First-principles data

At the DFT (PBE) level, YLuO₃ in R32 (biaxially strained by +2% in the (112̄0) plane) shows an electron effective mass of 0.41 m_e.

At the DFT (PBEsol) level, ordered In₀.₇₅Ga₀.₂₅P₀.₂₅As₀.₇₅ in Pmm2 (-0.75% axial strain in the [100] direction) shows a volume of 26.0 Å³/atom.

At the DFT (PBEsol) level, Y₂AsPSe₈ in I4̄m2 shows a formation energy of -0.69 eV/atom.

At the HSE06 hybrid DFT level, a 2D sheet of ordered W₀.₅Mo₀.₅Se₂ shows an ionization potential of 5.60 eV.

According to DFT (PBEsol), beta-diplatinum silicide (biaxially strained by -1.5% in the (0001) plane) has a density of states within about 0.2 eV of the Fermi level of 0.214 states/eV per atom, an energy relative to the unstrained cell of 3.863 meV/atom and a mean in-plane stress, positive in tension of -3.130 GPa.

According to DFT (PBE), BaSnN₃ in Pm3̄m (at 1.5 GPa) has a density of states within about 0.2 eV of the Fermi level of 1.177 states/eV per atom.

At the DFT (PBEsol) level, MoFeNi2 in Pmmm shows a density of states within about 0.4 eV of the Fermi level of 0.986 states/eV per atom and a largest spin moment on one atom of 2.253 μB.

According to PW91, Hf₂P in P6̄2m (biaxially strained by +3% in the (0001) plane) has a density of states within about 0.2 eV of the Fermi level of 0.895 states/eV per atom.

At the r2SCAN meta-GGA level, iron trigallide in P4₂/mnm shows a volume of 15.5 Å³/atom. Experiment gives it a volume of 16.07 Å³/atom (diffraction).

According to LAK, SbBN₂ in P3m1 has a density of states within about 0.2 eV of the Fermi level of 0.215 states/eV per atom and a mean Fermi velocity of 4.655 10⁵ m/s.

At the r2SCAN meta-GGA level, Sn₂SbBr in P6̄m2 (same cell size and shape as Sn₂SbCl) (remark: doubtful: differences from other cells or methods may come from unequal k-meshes, smearings or other settings) shows a shear modulus (Hill average) of 14.84 GPa, a Young's modulus (Hill average) of 40.17 GPa, an elastic constant C11 of 57.21 GPa, an elastic constant C12 of 35.03 GPa, an elastic constant C13 of 42.05 GPa and an elastic constant C33 of 61.01 GPa.

At the r2SCAN+rVV10 level, a 2D sheet of TaWS₃Se (+1% in-plane uniaxial strain perpendicular to the shortest lattice vector) shows a density of states within about 0.2 eV of the Fermi level of 0.437 states/eV per atom.

According to rSCAN, cubic perovskite potassium trifluorozincate (-2.25% axial strain in the [001] direction) has a computed band gap of 4.80 eV.

According to DFT (PBE), Mg₂TlZn in F4̄3m has a volume of 22.4 Å³/atom.

According to r2SCAN+D3(BJ), TaMoS₃Se in P3m1 (biaxially strained by +1% in the (0001) plane) has a computed band gap of 0.00 eV.

At the MACE-MPA-0 (machine-learned potential) level, Rh2Co4CuAl7 in Amm2 shows a shear modulus (Hill average) of 89.50 GPa, a Young's modulus (Hill average) of 230.9 GPa, a Poisson's ratio (Hill average) of 0.290, a longitudinal speed of sound in a polycrystal of 6.752 km/s, a transverse speed of sound in a polycrystal of 3.673 km/s and an elastic Debye temperature of 526.9 K.

According to r2SCAN+D3(BJ), Sr₄Bi₂PN in Amm2 (remark: doubtful) has a density of states within about 0.2 eV of the Fermi level of 0.276 states/eV per atom.

According to LDA+U, MnZrO₂Br₂ in Pmm2 has a computed band gap of 2.29 eV.

At the DFT (PBEsol) level, InGaAlSb₃ in Imm2 shows a computed band gap of 0.18 eV.

According to HSE06 hybrid DFT, a 2D sheet of GaGe₂SbS₅ has a computed smallest direct gap of 1.121 eV.

According to r2SCAN meta-GGA, ordered Mg₀.₂₅Zn₀.₇₅O in Cm (ε_biax = +2.4% in the (100) plane, all other strains zero) has an energy relative to the unstrained cell of 13.32 meV/atom and a mean in-plane stress, positive in tension of 7.176 GPa.

According to vdW-DF-cx, bismuth monoiodide in F4̄3m has a density of states within about 0.2 eV of the Fermi level of 1.206 states/eV per atom and a mean Fermi velocity of 3.606 10⁵ m/s.

At the DFT (PBE) level, rutile-type silicon dioxide (at 12 GPa) shows a static dielectric constant of 10.2. Experimentally, SiO2 (amorphous) at ambient pressure has a static permittivity of 3.9 (298 K).

At the r2SCAN+rVV10 level, TiW in Cmmm (-3% biaxial strain in the (001) plane, other dimensions held) shows a density of states within about 0.2 eV of the Fermi level of 1.243 states/eV per atom and a mean Fermi velocity of 4.499 10⁵ m/s.